DFT results

When TlBC4N4 (thallium tetracyanoborate) (I4_1/a) is calculated with r2SCAN, the shear modulus is 7 GPa and the Young's modulus is 18 GPa.

When FeRh6In3 (P2_1/m) is calculated with r2SCAN, the shear modulus is 53 GPa and the Young's modulus is 146 GPa.

When TbHf4N6 (Cmcm) is calculated with r2SCAN, the shear modulus is 141 GPa and the Young's modulus is 352 GPa.

When Ti4Nb3Mo2 (P-1) is calculated with r2SCAN, the shear modulus is 48 GPa and the Young's modulus is 130 GPa.

When Ga4As3Se (I-42m) is calculated with r²SCAN+rVV10, the shear modulus is 7 GPa and the Young's modulus is 21 GPa.

When DyScSb (P4/nmm) is calculated with r2SCAN, the shear modulus is 47 GPa and the Young's modulus is 117 GPa.

We ran r²SCAN+rVV10 on Mg3WO6 (P21/c) and found that its shear modulus is 92 GPa and its Young's modulus is 231 GPa.

We ran r2SCAN on eta6-Cu5Sn4 (C2) and found that its shear modulus is 43 GPa and its Young's modulus is 112 GPa.

When Mn2Ni (Immm) is calculated with r2SCAN, the shear modulus is 53 GPa and the Young's modulus is 137 GPa.

When YCoGe (Pnma) is calculated with r²SCAN+rVV10, the shear modulus is 68 GPa and the Young's modulus is 165 GPa.

When Gd2AlGe6 (C2/m) is calculated with r2SCAN, the shear modulus is 45 GPa and the Young's modulus is 114 GPa.

We ran r²SCAN+rVV10 on alpha-Ga4GeO8 and found that its shear modulus is 82 GPa and its Young's modulus is 214 GPa.

We ran r²SCAN+rVV10 on SrTeO4 (strontium tellurate) (P2_1/c) and found that its shear modulus is 32 GPa and its Young's modulus is 80 GPa.

We ran r2SCAN on HgCd2 (I4/mmm) and found that its shear modulus is 12 GPa and its Young's modulus is 33 GPa.

We ran r2SCAN on Mn2Pd5In (Pbam) and found that its shear modulus is 58 GPa and its Young's modulus is 155 GPa.

When L11 PtCu (R-3m) is calculated with r2SCAN, the shear modulus is 82 GPa and the Young's modulus is 218 GPa.

We ran r2SCAN on Ni2HfSb (P63/mmc) and found that its shear modulus is 69 GPa and its Young's modulus is 182 GPa.

When Ca8Mg8(NO4)(AsO4)7F8 (C2) is calculated with r2SCAN, the shear modulus is 42 GPa and the Young's modulus is 109 GPa.

We ran r2SCAN on Zn3(AsO4)2 (P21/c) and found that its shear modulus is 27 GPa and its Young's modulus is 73 GPa.

We ran r2SCAN on Rh3Pb2S2 (R-3m) and found that its shear modulus is 45 GPa and its Young's modulus is 117 GPa.

When VTe2I2 (C2/m) is calculated with r²SCAN+D4, the shear modulus is 9 GPa and the Young's modulus is 24 GPa.

We ran r2SCAN on Nb3Rh (Pm-3n) and found that its shear modulus is 95 GPa and its Young's modulus is 248 GPa.

We ran r2SCAN on YB2C2 (P4/mbm) and found that its shear modulus is 131 GPa and its Young's modulus is 318 GPa. Experimentally, YB2C2 (P4/mbm) has a shear modulus of 87 GPa (polycrystal) and a Young's modulus of 207 GPa (polycrystal).

We ran r2SCAN on EuMnO3 (Pnma) and found that its shear modulus is 83 GPa and its Young's modulus is 216 GPa.

When Cu16Zn7FeSn8S32 (I-4) is calculated with r2SCAN, the shear modulus is 32 GPa and the Young's modulus is 84 GPa.

We ran r²SCAN+rVV10 on Li2Si (R-3m) and found that its shear modulus is 27 GPa and its Young's modulus is 65 GPa. Experimentally, Li2Si (phase not stated) has a Young's modulus of 68 GPa (approximate, read from a plot, nanoindentation).

When Rb8Li8Mg7NiO16 (Cm) is calculated with r2SCAN, the shear modulus is 26 GPa and the Young's modulus is 67 GPa.

We ran r2SCAN on Ti63Bi (Fmm2) and found that its shear modulus is 48 GPa and its Young's modulus is 128 GPa.

We ran PBEsol on Sc2ZrCo (Pnma) and found that its shear modulus is 31 GPa and its Young's modulus is 82 GPa.

When Zn5Te4Se (P3m1) is calculated with r²SCAN+rVV10, the shear modulus is 25 GPa and the Young's modulus is 65 GPa.

When Mg2Zn11 (Pm-3) is calculated with r²SCAN+rVV10, the shear modulus is 49 GPa and the Young's modulus is 125 GPa.

When KP (potassium monophosphide) (P2_12_12_1) is calculated with r2SCAN, the shear modulus is 11 GPa and the Young's modulus is 28 GPa.